{"formula": "CsCl-type PdCu", "xc": "MEAM (force field)", "V/N [Å³/atom]": 12.7, "experiment": "volume = 13.34 Å³/atom (diffraction)"}
{"formula": "Cd4Se3S", "sg": "P-43m", "xc": "PBE+D4", "isotropic aggregate V_S [km/s]": 1.625, "θ_D from elastic constants [K]": 179.4}
{"formula": "monoclinic HfTaSe4", "sg": "P2/m", "xc": "DFT-LDA", "B_0 [GPa]": 50}
{"formula": "WMoS4", "case": "V substituting for Mo in a sheet, under +2% of biaxial strain in its plane, 25% V", "xc": "vdW-DF2", "remark": "doubtful: the k-mesh, or the interpolation on it, may be too coarse", "net magnetic moment of the simulation cell (spin only) [Bohr magnetons]": 0.500, "maximum atom-resolved spin moment [Bohr magnetons]": 0.310}
{"formula": "monoclinic Al4As2PSb", "sg": "Pm", "case": "neutral Al-on-As antisite defect (site 1 of 2), 32 atoms per supercell", "xc": "HSE06@PBE", "theoretical widest DOS gap near the Fermi level E_F [eV]": 0.644, "theoretical occupied-unoccupied gap [eV]": 0.644}
{"formula": "VSb2", "sg": "I4/mcm", "case": "(101) surface, 4.2 Å film", "xc": "DFT (PBEsol)", "E_vac − E_F [eV]": 4.21}
{"formula": "trigonal ordered Mg0.5Zn0.5O", "sg": "P3m1", "case": "(11-20) slab, 6.5 Å thick", "xc": "revPBE", "remark": "doubtful: it includes the strain energy of another functional's geometry", "γ_surf [J/m²]": 1.19}
{"formula": "orthorhombic PbF2 (lead fluoride)", "sg": "P2_12_12_1", "case": "(001) slab, 4.0 Å thick", "xc": "PW91", "theoretical E_gap [eV]": 5.00, "experiment": "bulk PbF2 (cubic, Fm-3m): band gap = 5.0 eV"}
{"formula": "orthorhombic LaAlO3 (lanthanum aluminate)", "sg": "Imma", "case": "Ce-on-La substitution, dopant: Ce, 25%", "xc": "DFT (PBEsol)", "theoretical widest DOS gap near the Fermi level E_F [eV]": 3.408, "experiment": "undoped LaAlO3 (perovskite): band gap = 5.6 eV (d-state bandgap)"}
{"formula": "SnSiO4", "sg": "Cmmm", "case": "(010) surface, 12.9 Å film", "xc": "DFT (PBEsol)", "γ_surf [J/m²]": 1.24}
{"formula": "rhombohedral ordered AlP0.5As0.5", "sg": "R3m", "case": "neutral P-on-As antisite defect, 52-atom host supercell, chemical potentials taken from the elemental phases", "xc": "r²SCAN+D3(BJ)", "remark": "doubtful: it includes the strain energy of another functional's geometry", "defect formation enthalpy ΔH_f [eV]": -0.20}
{"formula": "trigonal TaNbC", "sg": "P3m1", "case": "(11-20) slab, 7.8 Å thick", "xc": "r2SCAN meta-GGA", "E_vac − E_F [eV]": 3.46}
{"formula": "C54 TiSi2", "sg": "Fddd", "case": "(001) surface, 10.6 Å film", "xc": "DFT-LDA", "E_vac − E_F [eV]": 3.92, "experiment": "TiSi2 (Fddd): work function = 4.53 eV (photoemission in ultrahigh vacuum)"}
{"formula": "monoclinic W2Mo2S7Se", "sg": "Pm", "xc": "PET-OMAD-S+D3(BJ) (machine-learned potential)", "frequency of the lowest Γ-point optical mode (negative values denote imaginary frequencies) [cm⁻¹]": 82.80}
{"formula": "hexagonal InScS3", "sg": "P6_3/mmc", "case": "(10-10) slab, 10.8 Å thick", "xc": "rev-vdW-DF2", "valence band maximum below the vacuum level [eV]": 5.95}
{"formula": "CGe4Si7", "sg": "Cm", "case": "neutral Ge interstitial, 36-atom cell", "xc": "DFT (PBEsol)", "DOS within ~0.4 eV of E_F [states/eV per atom]": 0.103}
{"formula": "tetragonal Co2NiSi6", "sg": "I4/mmm", "case": "(100) slab, 3.8 Å thick", "xc": "DFT-LDA", "remark": "doubtful: the cell's symmetry or starting geometry may have kept it from a lower structure", "E_vac − E_F [eV]": 4.90}
{"formula": "WMo3S5Se3", "sg": "Pm", "xc": "optB88-vdW", "theoretical widest DOS gap near the Fermi level E_F [eV]": 0.824, "theoretical occupied-unoccupied gap [eV]": 0.824}
{"formula": "rhombohedral potassium niobate", "case": "Zr-on-Nb substitution, 1 out of 7", "xc": "MACE-MPA-0 (machine-learned potential)", "substitutional energy [eV]": -0.45}
{"formula": "monoclinic MoTe2 (molybdenum ditelluride)", "sg": "P2_1/m", "case": "sheet, 2 ML", "xc": "DFT-LDA", "DOS within ~0.2 eV of E_F [states/eV per atom]": 0.308}
{"formula": "4H-ZnS", "sg": "P63mc", "case": "(10-10) surface, 16.7 Å film", "xc": "DFT (PBE)", "γ_surf [J/m²]": 0.51}
{"formula": "orthorhombic TiMoSi2", "sg": "Pmn2_1", "case": "(100) slab, 5.9 Å thick", "xc": "DFT (PBEsol)", "E_vac − E_F [eV]": 4.52}
{"formula": "AlIn5TeSe3S2", "case": "sheet", "xc": "r²SCAN+D4", "valence band maximum below the vacuum level [eV]": 6.03}
{"formula": "rhombohedral Ge2RhVTe6", "sg": "R3", "case": "sheet, layer count 1", "xc": "DFT-LDA", "magnetic moment [Bohr magnetons per atom]": 0.21}